1. TaWAs2 (Imm2): LDA (VWN) calculated VBM–CBM gap 0.00 eV
2. HfO2 (P42/nmc), at 7.5 GPa: DFT (PBEsol) calculated VBM–CBM gap 4.50 eV [expt.: HfO2 (amorphous) at ambient pressure: band gap = 5.7 eV (electron energy loss spectroscopy)]
3. Al$_5$PAsSb$_3$ (Imm2), at 1 GPa: SCAN calculated VBM–CBM gap 1.16 eV
4. KBr (P42/mnm): hybrid DFT (HSE06) calculated VBM–CBM gap 5.38 eV [expt.: KBr (Fm-3m): band gap = 7.4 eV]
5. CuV$_2$Si (P4/mmm), in the V$_2$CuAl lattice: DFT (r2SCAN) calculated VBM–CBM gap 0.00 eV
6. ZnSm2Y (P4mm), on the lattice of MgSm2Y: PBEsol+SOC calculated VBM–CBM gap 0.00 eV
7. Cu3Au-type NiPt$_3$: DFT (PBEsol) calculated VBM–CBM gap 0.00 eV
8. CdNaKTe$_2$ (I$\bar{4}$m2): DFT (LDA) calculated VBM–CBM gap 0.81 eV
9. patronite VS4 (C2/c): HSE06+D3(BJ) calculated VBM–CBM gap 1.55 eV [expt.: band gap = 1.0 eV (approximate)]
10. SnZrSi$_2$CGe$_3$ (Cm): DFT (PBEsol) calculated VBM–CBM gap 0.00 eV
11. Zn$_5$MgSe$_6$ (P3m1), in the MgZn$_5$S$_6$ lattice: GW (G0W0 from HSE06) calculated VBM–CBM gap 3.71 eV
12. AuTa (P4/nmm): DFT (LDA) calculated VBM–CBM gap 0.00 eV
13. rocksalt ZrC, under uniaxial strain of -1% in the [111] direction: hybrid DFT (HSE06) calculated VBM–CBM gap 0.00 eV
14. Ca$_4$N$_2$ClI (P$\bar{6}$m2), at 8 GPa: hybrid DFT (HSE06) calculated VBM–CBM gap 3.22 eV
15. AlScN$_2$ (R3m), -2% biaxial strain parallel to (11$\bar{2}$0): hybrid DFT (HSE06) calculated VBM–CBM gap 4.11 eV
16. Ba2Cu3S5 (Cmmm), +3% biaxial strain in the (001) plane: hybrid DFT (HSE06) calculated VBM–CBM gap 0.00 eV
17. Cd$_2$SrN$_2$ (P$\bar{3}$m1): hybrid DFT (HSE06) calculated VBM–CBM gap 0.47 eV
18. Pb$_5$ZnSe$_6$ (C2/m), in the CdPb$_5$Se$_6$ lattice: hybrid DFT (HSE06) calculated VBM–CBM gap 1.33 eV
19. hcp Au: BLYP calculated VBM–CBM gap 0.00 eV [expt.: Au (phase not stated): band gap = 0 eV (a metal, no gap)]
20. FeHf$_4$ (I4/m), at 6 GPa: hybrid DFT (HSE06) calculated VBM–CBM gap 0.00 eV
21. InZr$_3$C (Pm$\bar{3}$m): DFT (PBEsol) calculated VBM–CBM gap 0.00 eV
22. WSe$_3$ (Pm$\bar{3}$m), +1.6% biaxial strain parallel to (001): r2SCAN+SOC calculated VBM–CBM gap 0.00 eV
23. Na$_4$CsH$_5$ (C2/m): DFT (PBEsol) calculated VBM–CBM gap 2.48 eV
24. chalcopyrite MgGeP$_2$: MS0 calculated VBM–CBM gap 2.05 eV [expt.: MgGeP2 (sphalerite, F-43m): band gap = 2.0 eV]
25. SnCaO$_3$ (C2/m): rVV10 calculated VBM–CBM gap 1.91 eV [expt.: SnCaO3 (Pnma): band gap = 4.4 eV (powder, diffuse reflectance)]
26. Zn$_2$Au$_2$Cs$_2$TeSe$_3$ (Cm): hybrid DFT (HSE06) calculated VBM–CBM gap 2.70 eV
27. Hf$_3$STe$_3$Se$_2$ (P1): optB88-vdW calculated VBM–CBM gap 0.00 eV
28. Ca3Ta2O8 (C2/m): HISS+SOC calculated VBM–CBM gap 6.47 eV
29. KHg2InSe4 (I222): GW (G0W0 from HSE06) calculated VBM–CBM gap 2.79 eV
30. Sn$_2$Sc$_6$N (Fm$\bar{3}$m): HSEsol calculated VBM–CBM gap 0.00 eV
31. CdAg$_2$GeTe$_2$Se$_2$ (C2), +1.5% biaxial strain parallel to (100): hybrid DFT (HSE06) calculated VBM–CBM gap 0.69 eV
32. LuOsH6 (R-3m): DFT (PBEsol) calculated VBM–CBM gap 0.00 eV